Computed values

Formula, Space group, Case, Method, Result, experiment
ordered Cd0.8Zn0.2Te, Imm2, (001)-plane biaxial strain: -1%, DFT (r2SCAN), unit-cell edge length a 4.519 Å; unit-cell edge length b 22.66 Å; c 6.556 Å; density 5.704 g/cm³; average nearest-neighbor distance ⟨dNN⟩ 2.757 Å; shortest Te nearest-neighbour distance 2.647 Å, -
GdCoGeSi2, Cmmm, -, PBE+U, unit-cell edge length a 4.070 Å; unit-cell edge length b 21.24 Å; c 4.011 Å, -
ordered CdS0.5Se0.5, R3m, (0001)-plane biaxial strain: +0.5%, DFT (PBE), unit-cell edge length a 4.309 Å; c 83.79 Å; density 4.966 g/cm³; average nearest-neighbor distance ⟨dNN⟩ 2.611 Å; shortest Cd nearest-neighbour distance 2.569 Å; first-shell Cd bond distance (max.) 2.685 Å, -
MgGeN2, P3m1, (0001)-plane biaxial strain: -0.5%, DFT (PBEsol), unit-cell edge length a 3.193 Å; c 5.382 Å; density 4.366 g/cm³; average nearest-neighbor distance ⟨dNN⟩ 1.871 Å; first-shell N bond distance (max.) 2.147 Å; perpendicular strain ε⊥ along the (0001) normal 0.240 %, "unstrained MgGeN2 (Pna21): density = 4.41 g/cm³ (X-ray density, X-ray powder diffraction)"
IrPtSi2, P21/m, (100)-plane biaxial strain: +0.75%, DFT (PBEsol), unit-cell edge length a 5.397 Å; unit-cell edge length b 3.577 Å; c 6.080 Å; density 12.55 g/cm³; average nearest-neighbor distance ⟨dNN⟩ 2.414 Å; shortest Ir nearest-neighbour distance 2.398 Å, -
ordered Ta0.4Nb0.6C, R-3m, (0001)-plane biaxial strain: -0.5%, DFT (PBE), unit-cell edge length a 3.152 Å; c 38.95 Å; density 10.42 g/cm³; average nearest-neighbor distance ⟨dNN⟩ 2.229 Å; shortest Nb nearest-neighbour distance 2.232 Å; first-shell Nb bond distance (max.) 2.249 Å, -
Ni2GeSi, Pmn21, +2% biaxial strain in the (010) plane, DFT (PBEsol), unit-cell edge length a 3.424 Å; unit-cell edge length b 5.167 Å; c 5.762 Å; density 7.106 g/cm³; average nearest-neighbor distance ⟨dNN⟩ 2.303 Å; shortest Ni nearest-neighbour distance 2.267 Å, -
MgPb2Se2Te, Imm2, (010)-plane biaxial strain: -1.5%, DFT (PBEsol), unit-cell edge length a 4.148 Å; unit-cell edge length b 6.189 Å; c 12.61 Å; density 7.429 g/cm³; average nearest-neighbor distance ⟨dNN⟩ 2.845 Å; shortest Pb nearest-neighbour distance 2.918 Å, -
matlockite-type LaOCl, -, (001)-plane biaxial strain: -1.5%, DFT (PBE), unit-cell edge length a 4.067 Å; c 7.128 Å; density 5.360 g/cm³; average nearest-neighbor distance ⟨dNN⟩ 2.651 Å; shortest O nearest-neighbour distance 2.382 Å; first-shell O bond distance (max.) 2.382 Å, "unstrained LaOCl (P4/nmm): a = 4.119, c = 6.883 Å; unstrained LaOCl (PbFCl type, P4/nmm): density = 5.41 g/cm³ (X-ray density from lattice constants, X-ray diffraction)"
ordered Hf0.5Ti0.5O2, Pmmm, under uniaxial strain of -1.5% in the [010] direction, DFT (r2SCAN), unit-cell edge length a 3.115 Å; unit-cell edge length b 6.550 Å; c 6.677 Å; density 7.078 g/cm³; average nearest-neighbor distance ⟨dNN⟩ 1.993 Å; shortest O nearest-neighbour distance 1.936 Å, unstrained Hf0.5Ti0.5O2 (Pbcn): density = 7.21 g/cm³
YScO3, P63/mmc, -, DFT (PBE), unit-cell edge length a 3.576 Å; c 12.36 Å; density 4.412 g/cm³; average nearest-neighbor distance ⟨dNN⟩ 2.114 Å; shortest O nearest-neighbour distance 2.065 Å; first-shell O bond distance (max.) 2.303 Å, "YScO3 (perovskite, Pnma): density = 4.931 g/cm³ (from unit-cell volume)"
Sr2BiTaO6, P4/mmm, -, DFT (r2SCAN), unit-cell edge length a 4.237 Å; c 8.484 Å; density 7.208 g/cm³; average nearest-neighbor distance ⟨dNN⟩ 2.227 Å, -